DFT results

According to GW (G0W0 from PBE), ε-FeSi [P213] (remark: doubtful: the step to a band edge, which was taken from another method's bands, may not hold here) has a computed VBM–CBM gap of 0.16 eV. When it is measured, the band gap is 0.04 eV (approximate, correlated semiconductor, low-temperature gap). According to r²SCAN, RbLuSbI [R3m, no. 160] (4 GPa) has a volume per atom of 33.9 Å³/atom. At the SevenNet-l3i5 (machine-learned potential) level, Nb2PtCu [P4/mmm] shows a compression modulus of 177 GPa. According to r²SCAN, NbAl [Cmmm, no. 65] has a volume per atom of 16.6 Å³/atom. At the LDA level, TiTa₂NbN₄ [P2/m, no. 10] (in the ZrTa₂NbN₄ lattice) shows an electronic density of states near the Fermi level (within about 0.2 eV) of 0.468 states/eV per atom. At the HSE06@PBE level, InAlP₂ [P4̄m2, no. 115] (in the GaAlP₂ lattice) shows a computed lowest direct band-gap energy E_dir of 2.440 eV. In the lab, In0.5Al0.5P (zincblende random alloy, F-43m) shows a smallest direct gap of 2.6 eV (film, low-temperature optical absorption). According to MACE-MPA-0 (machine-learned potential), PZT 50/50 [Pmm2, no. 25] (initial symmetry Pmm2) has an E_form of -2.52 eV per atom. According to PBEsol, Mn₆SiSnC₂ [P4/mmm, no. 123] (ε_biax = +2.4% in the (001) plane) has an electronic density of states near the Fermi level (within about 0.2 eV) of 0.747 states/eV per atom, a spin polarization near EF of -36.44 %, a largest atomic spin magnetic moment of 1.093 Bohr magnetons and a mean in-plane stress σ∥ (positive = tensile) of 11.73 GPa. According to PW91, potassium arsenite [Pbcm, no. 57] (ε_biax = +2% in the (100) plane) has a volume per atom of 20.0 Å³/atom. When unstrained KAsO2 (Pbcm) is measured, the volume is 18.03 Å³/atom (diffraction). According to LDA, LuZn₃PAs₂ [P6̄m2, no. 187] (+1% axial strain in the [0001] direction) has a mh* (harmonic average over directions) of 0.134 m₀, a ΔE vs. the undeformed cell of 1.192 meV/atom and a stress along the uniaxial loading direction (positive for tension) of 1.686 GPa. At the PBEsol level, rutile SnO2 [P42/mnm] (remark: without LO-TO splitting) shows an ω_max(Γ) of 733 cm⁻¹. In the lab, it shows a highest zone-centre phonon of 773 cm⁻¹ (rutile (cassiterite), Raman). At the PBEsol level, copper indium oxide [P4mm, no. 99] (8 GPa) shows an electronic density of states near the Fermi level (within about 0.2 eV) of 0.266 states/eV per atom and a Fermi-surface average of vF of 6.087 10⁵ m/s. At the PBE+D3(BJ) level, NbSnS₂Se₂ [P6̄m2, no. 187] (6 GPa) shows a volume per atom of 19.3 Å³/atom. According to PBEsol, KLiTa₂O₆ [R32, no. 155] has an E_form of -2.71 eV per atom. According to PET-OMat-S (machine-learned potential), In3AlAs2Bi2 [Cm] has a frequency of the lowest Γ-point optical mode (negative values denote imaginary frequencies) of 27.76 cm⁻¹. According to PBE, hafnium germanate [I4₁/a, no. 88] (remark: doubtful) has a mh* (harmonic average over directions) of 1.376 m₀. At the PET-OMAD-S (machine-learned potential) level, HgBe₃S₂Se₂ [Pmm2, no. 25] (ε_biax = -1% in the (010) plane) shows a volume per atom of 17.7 Å³/atom. At the PW91 level, BiRuO3 [R3c] shows an electronic density of states near the Fermi level (within about 0.2 eV) of 0.623 states/eV per atom. According to PBEsol, Ta₃CN₂ [P6₃/mmc, no. 194] has a volume per atom of 10.9 Å³/atom. At the PBE0@PBE level, InGaAl2N4 [P3m1] (+3% uniaxial strain along [0001]) shows a computed lowest direct band-gap energy E_dir of 2.649 eV. According to PET-OMAD-S (machine-learned potential), ZrGa8 [I4/mmm] has an elastic modulus C11 of 55.05 GPa, an elastic modulus C12 of 135.0 GPa, an elastic modulus C13 of 50.36 GPa, an elastic modulus C33 of 110.0 GPa and an elastic modulus C44 of -12.97 GPa. According to GFN1-xTB (tight binding), CoNi₂Si₆ [P3̄m1, no. 164] (ε_biax = -1.5% in the (0001) plane) has a volume per atom of 14.3 Å³/atom. According to PET-MAD-S 1.6+D3(BJ) (machine-learned potential), TaNbN2 [Imm2] has a frequency of the lowest Γ-point optical mode (negative values denote imaginary frequencies) of 189.8 cm⁻¹. At the PET-OMat-S (machine-learned potential) level, NaMgNdHg [F4̄3m, no. 216] (remark: not the ground state) shows an E_form of -0.15 eV per atom. According to PW91, hexagonal rhenium diboride (6 GPa) has a computed VBM–CBM gap of 0.00 eV. According to PBEsol, ZrTiNbN3 [Imm2] (-0.8% biaxial strain in the (001) plane) has a unit cell dimension a of 3.066 Å, a lattice constant b of 4.359 Å, a unit-cell edge length c of 9.396 Å, a mass density of 7.247 g/cc, a mean nearest-neighbour distance of 2.150 Å and a shortest bond length from Ti to its first coordination sphere of 2.102 Å. At the PBEsol level, MnPtSb [F4̄3m, no. 216] shows a magnetic moment per atom of 1.35 μB per atom. When it is measured, the saturation moment per atom is 1.38 μB (C1b). According to PBE, MnFeNi₂P₂ [Pmn2₁, no. 31] (+2% axial strain in the [100] direction) has a magnetic moment per atom of 0.52 μB per atom. At the RPBE level, CoNiIn₂ [P4/mmm, no. 123] shows a volume per atom of 16.0 Å³/atom. At the GLLB-SC level, Cd₃ZnTe₄ [Cm, no. 8] (ε_biax = -1.5% in the (001) plane) shows a computed VBM–CBM gap of 1.36 eV. At the PBE level, AlGaN₂ [P3m1, no. 156] (-1.5% axial strain in the [11̄00] direction) shows a mh* (harmonic average over directions) of 0.582 m₀, a ΔE vs. the undeformed cell of 2.318 meV/atom and a stress along the uniaxial loading direction (positive for tension) of -4.450 GPa. At the r2SCAN+rVV10 level, CdSn₅S₆ [Pm, no. 6] (ε_biax = -0.75% in the (010) plane) shows a volume per atom of 23.4 Å³/atom.